{"compound": "Zr3B2P8O24F10", "space_group": "P-1", "system": "(100) surface", "method": "r2SCAN+rVV10", "IP [eV]": 8.64}
{"compound": "YCuS2(102) slab", "space_group": "P21/c", "method": "DFT-r2SCAN", "IP [eV]": 4.79}
{"compound": "Be6AsP3", "space_group": "P-3m1", "system": "(10-10) surface", "method": "DFT-r2SCAN", "IP [eV]": 4.88}
{"compound": "Tl2Sb2SeS3(100) slab", "space_group": "P-1", "method": "r2SCAN+rVV10", "IP [eV]": 5.23}
{"compound": "thorium silicate(100) slab", "space_group": "I41/amd", "method": "DFT-r2SCAN", "IP [eV]": 7.13}
{"compound": "BiPO4", "space_group": "Pnma", "system": "(101) surface", "method": "DFT-r2SCAN", "IP [eV]": 6.20}
{"compound": "MgHfF6(100) slab", "space_group": "Fm-3m", "method": "DFT-r2SCAN", "IP [eV]": 10.34}
{"compound": "BaMg2Sb2(01-11) slab", "space_group": "P-3m1", "method": "r2SCAN+rVV10", "IP [eV]": 3.92}
{"compound": "Ba2SbI(0001) slab", "space_group": "R-3m", "method": "DFT-r2SCAN", "IP [eV]": 4.28}
{"compound": "AgZrNS(001) slab", "space_group": "Pmmn", "method": "DFT-r2SCAN", "IP [eV]": 4.47}
{"compound": "Mg2ZnTe3(110) slab", "space_group": "Cmc21", "method": "DFT-r2SCAN", "IP [eV]": 6.00}
{"compound": "MgZrN2", "space_group": "R-3m", "system": "(10-14) surface", "method": "DFT-r2SCAN", "IP [eV]": 4.19}
{"compound": "Al2Zr3P8O24F10(100) slab", "space_group": "P-1", "method": "r2SCAN+rVV10", "IP [eV]": 8.45}
{"compound": "RbK2Na6Sb3(0001) slab", "space_group": "P-3m1", "method": "DFT-r2SCAN", "IP [eV]": 1.94}
{"compound": "Th2HfO6(31-1) slab", "space_group": "P21/c", "method": "DFT-r2SCAN", "IP [eV]": 6.20}
{"compound": "CoO2H", "space_group": "Pbcn", "system": "(110) surface, no spin", "method": "r2SCAN+rVV10", "IP [eV]": 4.70}
{"compound": "Gd3InO6(21-34) slab", "space_group": "R-3", "method": "DFT-r2SCAN", "IP [eV]": 4.67}
{"compound": "Mg3GaN3(001) slab", "space_group": "P2/m", "method": "DFT-r2SCAN", "IP [eV]": 4.11}
{"compound": "o'-phosphorus pentoxide(100) slab", "space_group": "Pnma", "method": "r2SCAN+rVV10", "IP [eV]": 9.92}
{"compound": "beta-MgMoO4", "space_group": "C2/m", "system": "(110) surface", "method": "DFT-r2SCAN", "IP [eV]": 7.16}
{"compound": "Ba2CaTeO6", "space_group": "Fm-3m", "system": "(111) surface", "method": "r2SCAN+rVV10", "IP [eV]": 3.44}
{"compound": "aluminum sulfide(110) slab", "space_group": "I-42d", "method": "DFT-r2SCAN", "IP [eV]": 6.90}
{"compound": "KCuNiF6(110) slab", "space_group": "F-43m", "method": "r2SCAN+U", "IP [eV]": 8.25}
{"compound": "Pr2B4O8ICl(001) slab", "space_group": "P-1", "method": "r2SCAN+rVV10", "remark": "4f levels left out", "IP [eV]": 7.11}
{"compound": "MnFe6In3GaTiO18(100) slab", "space_group": "Pnn2", "method": "r2SCAN+U", "IP [eV]": 5.14}
{"compound": "B2S2O9(001) slab", "space_group": "C2", "method": "r2SCAN+rVV10", "IP [eV]": 9.92}
{"compound": "CoBr2", "space_group": "P-3m1", "system": "(0001) surface", "method": "r2SCAN+rVV10", "IP [eV]": 6.64}
{"compound": "La2Tc2O7(110) slab", "space_group": "Fd-3m", "method": "DFT-r2SCAN", "IP [eV]": 3.67}
{"compound": "Ca5Nb3O12(010) slab", "space_group": "P21/c", "method": "DFT-r2SCAN", "IP [eV]": 1.76}
{"compound": "LuCuO3(310) slab", "space_group": "Cmc21", "method": "r2SCAN+U", "IP [eV]": 5.98}
{"compound": "Tl2W2O7(001) slab", "space_group": "P-1", "method": "DFT-r2SCAN", "IP [eV]": 6.36}
{"compound": "titanium dioxide(101) slab", "space_group": "I-42d", "method": "DFT-r2SCAN", "IP [eV]": 7.23, "experiment": "TiO2 (I41/amd): ionisation energy = 8.07 eV ((101) face, photoelectron spectroscopy)"}